Computed values

tin lead telluride (SnPbTe2) in P4/nmm, No. 129, Pb_Te× (next to 5 Pb and 1 Sn), 32 atoms/cell | PBE (remark: doubtful) | net spin magnetic moment per cell: 0.314 μB | maximum spin magnetic moment on a single atom: 0.128 μB
cobalt nickel silicide (CoNiSi4) in P4/mmm, No. 123, (101) surface plane, 12.3 Å slab | revPBE | computed E_g: 0.0 eV
GaAl2As3 in Imm2, (100) surface, 6.1 Å film | LDA | valence band maximum below the vacuum level: 5.4 eV
NaCl-type calcium telluride, Cu_i×, 32 atoms/cell | HSEsol (remark: doubtful) | net spin magnetic moment per cell: 1 μB
Na3Cl2Br in I4/mmm, No. 139, (110) surface plane, 8.6 Å slab | r²SCAN+D3(BJ) | electron affinity χ: 1.3 eV
hafnium cobalt nickel silicide (HfCoNiSi2) in I-4m2, No. 119 | PET-OMat-S (machine-learned potential) (remark: without LO-TO splitting) | highest optical phonon frequency at Γ: 508 cm⁻¹
C40 niobium disilicide, (0001) surface plane, 8.8 Å slab | PET-OMat-S (machine-learned potential) | surface energy γ: 1.9 J/m^2
Ga5AlSb4As2 in C2 | r2SCAN | mass per unit volume: 5.239 g/cm3 | mean nearest-neighbor separation: 2.536 angstrom | lattice parameter a: 17.91 angstrom | cell parameter along the b axis: 5.991 angstrom | unit cell dimension c: 5.983 angstrom | lattice parameter β (conventional cell): 90.03 °
WP2 in Cmc21, (010) surface, 16.8 Å film | rev-vdW-DF2 | D(E) averaged from about 0.2 eV below to about 0.2 eV above E_F: 0.332 states/eV per atom
vanadium boride (V2B3) in Cmcm, No. 63, (001) surface plane, 6.0 Å slab | PBE | D(E) averaged from about 0.2 eV below to about 0.2 eV above E_F: 0.483 states/eV per atom
MgCdZn2O4 in P3m1, neutral Mg interstitial, 32-atom cell, from the pure elements | PBEsol | energy of formation: -0.8 eV
niobium manganese silicide (Nb2MnSi6) in C222, No. 21 | MACE-MPA-0 (machine-learned potential) | ΔE_f: -0.4 eV atom⁻¹
CdGeO3 (cadmium metagermanate) in R-3c, No. 167, Ga_Ge, 1 out of 8 | PBEsol | ΔE_sub: 1.0 eV
SnGe2Te3 in Cm, No. 8, In_Sn, 1 out of 4 | r2SCAN | ΔE_sub: -0.1 eV
In3AlGa2P3As3 in P31m, No. 157, (10-10) surface plane, 18.5 Å slab | r2SCAN | valence band maximum below the vacuum level: 5.0 eV
CaHfIrZn in F-43m, (110) surface, 7.0 Å film | PBEsol | surface energy γ: 1.1 J/m^2
TaC (tantalum carbide) in P63mc, No. 186 | PBE | D(E) averaged from about 0.4 eV below to about 0.4 eV above E_F: 0.365 states/eV per atom
cadmium zinc oxide (Cd2ZnO3) in C2/m, No. 12 | MACE-MPA-0 (machine-learned potential) | θ_D^el: 364.1 K
CoNi intermetallic in R-3m, No. 166 | PBEsol | total magnetic moment per atom: 1.2 μB per atom; vs measured: Co0.5Ni0.5 (alloy, Fm-3m): saturation moment per atom = 1.14 μB
SrHfO3 (strontium hafnate) in Pnma, No. 62, H_i×, pure-element reservoirs, 40-atom supercell | r2SCAN | energy of formation: 3.3 eV
ordered Ge0.5Si0.5O2 in P21/c, No. 14, (001) surface plane, 9.4 Å slab | PBEsol | valence band maximum below the vacuum level: 7.2 eV
Cd3SSe2 in I-4m2, No. 119, (100) surface plane, 4.3 Å slab | PET-OMAD-S (machine-learned potential) | surface energy γ: 0.3 J/m^2
CsVAs2Te7 in C2, No. 5, (100) surface plane, 5.3 Å slab | PBE | valence band maximum below the vacuum level: 4.7 eV
GeBi2Te4 in R3m, No. 160, Au_Ge, 1 out of 4 | rVV10 | lattice parameter a: 4.418 angstrom | unit cell dimension c: 42.16 angstrom | average distance from the impurity site to the 3 nearest atoms: 2.748 angstrom | relative variation of the volume per atom: -0.512 %
Cs4PdNiSb4 in C2/m, (010) surface, 11.3 Å film | PBEsol (remark: doubtful: the cells may differ in a second way, such as a distortion that only some of them made, so their differences needn't come from the stated change) | E_vac − E_F: 2.8 eV
Au3Zn intermetallic in Pm-3m, No. 221, (111) surface plane, 9.3 Å slab | PBEsol (remark: doubtful: the k-mesh, or the interpolation on it, may be too coarse) | D(E) averaged from about 0.2 eV below to about 0.2 eV above E_F: 0.228 states/eV per atom
ordered PbCdSe0.5S1.5 in I4/mmm, No. 139 | LDA | volume: 23 A^3/atom
θ-alumina in C2/m, No. 12 | rigid-ion Morse (force field) | volume: 9 A^3/atom; vs measured: volume = 9.37 Å³/atom (diffraction)
ordered Ba2Hf0.5Zr0.5PbO6 in I4/mmm, No. 139 | PBEsol | conduction-band effective mass: 0.20 m0
InI, (001) film, about 12 Å thick, with Au for the outermost In | HSEsol | computed E_g: 1.7 eV
zinc aluminum tin oxide (ZnAl2SnO6) in P-3m1, No. 164, Ge_Al, 1 out of 8 | PBEsol | lattice parameter a: 3.130 angstrom | unit cell dimension c: 13.20 angstrom | average distance from the impurity site to the 4 nearest atoms: 1.847 angstrom | relative variation of the volume per atom: -0.888 %
WMo2 intermetallic in P-3m1, No. 164, Ta_W, 1 out of 9 | PET-MAD-S 1.6 (machine-learned potential) | ΔE_sub: -0.4 eV